First-principles data

Al$_{4}$PAsSb$_{2}$ (space group R3m), (11$\bar{2}$0) surface, film thickness 4.2 Å by PBE => electron affinity χ 3.71 eV
rock-salt GeTe, (100) surface, film thickness 12.0 Å by LDA => electron affinity χ 3.97 eV [measured: GeTe (R3m): electron affinity 4.2 eV (2e+20 carriers per cm³, from Al-Al2O3-GeTe junction, tunnelling)]
cubic Ag$_{2}$O, (111) surface, film thickness 5.4 Å by PBEsol => electron affinity χ 4.66 eV
zinc-blende GaAs (space group F-43m), (110) surface, 8.1 Å film by LDA => electron affinity χ 4.27 eV [measured: electron affinity 4.07 eV (single crystal, (110) face, photoelectric threshold minus gap)]
ordered Mg$_{0.5}$Cd$_{0.5}$Se (space group P6$_{3}$mc), (10$\bar{1}$0) surface, film thickness 7.5 Å by RPBE => electron affinity χ 4.10 eV
InTe (space group R3m), free-standing 2D crystal, 1 ML by r2SCAN+D3(BJ) => electron affinity χ 3.69 eV
Sc3InN4 (space group R-3m), (11-20) surface, 8.1 Å film by LDA => electron affinity χ 3.39 eV
GaInPAs (space group R3m), (11$\bar{2}$0) surface, film thickness 10.4 Å by PBEsol+D3(BJ) => electron affinity χ 4.01 eV
ordered Hf$_{0.5}$Ti$_{0.5}$O$_{2}$ (space group C2/m), (100) surface, film thickness 5.0 Å by PBEsol => electron affinity χ 3.60 eV
zinc-blende Si$_{0.5}$Ge$_{0.5}$, (110) surface, 7.9 Å thick hydrogen-passivated film by r2SCAN => electron affinity χ 3.25 eV
Rb$_{3}$BrI$_{2}$ (space group P4/mmm), (110) surface, film thickness 6.0 Å by vdW-DF-C09 => electron affinity χ 1.08 eV
GaIn$_{2}$As$_{3}$ (space group I$\bar{4}$m2), (100) surface, film thickness 4.2 Å by PW91 => electron affinity χ 3.93 eV
InGaS3 (space group C2/m), (001) surface, 14.0 Å film by r2SCAN+rVV10 => electron affinity χ 5.73 eV
Li$_{4}$SrCTe (space group R3m), (11$\bar{2}$0) surface, film thickness 4.3 Å by PBEsol (remark: doubtful: the cells may differ in a second way, such as a distortion that only some of them made, so their differences needn't come from the stated change) => electron affinity χ 2.60 eV
matlockite PbFCl, (100) surface, film thickness 6.0 Å by PBE => electron affinity χ 3.05 eV
cubic Mg$_{2}$Ge, (111) surface, film thickness 7.3 Å by PBEsol => electron affinity χ 2.76 eV
InCuO$_{2}$ (space group R3m), (11$\bar{2}$0) surface, film thickness 7.0 Å by PBE => electron affinity χ 4.56 eV
GeP (space group C2/m), free-standing 2D crystal, 1 ML by HSE06 (remark: doubtful: the result may owe much to the strain of another method's geometry) => electron affinity χ 3.76 eV
zinc-blende CdTe (space group F-43m), (110) surface, 11.7 Å film by PBE0@PBE => electron affinity χ 3.50 eV [measured: CdTe (F-43m): electron affinity 4.28 eV]
Zn2Sn2GeO8 (space group C2/m), (100) surface, 15.6 Å film by PBEsol => electron affinity χ 5.51 eV
HgCd$_{2}$STe$_{2}$ (space group Imm2), (010) surface, film thickness 6.7 Å by WC => electron affinity χ 4.20 eV
Ga$_{2}$NAs (space group P3m1), (11$\bar{2}$0) surface, film thickness 3.6 Å by PBEsol => electron affinity χ 3.29 eV
PbLiOI (space group C2/m), (010) surface, film thickness 10.1 Å by PBEsol => electron affinity χ 3.17 eV
ZnNa$_{2}$GeO$_{4}$ (space group C2/m), (010) surface, film thickness 6.1 Å by PBE => electron affinity χ 2.88 eV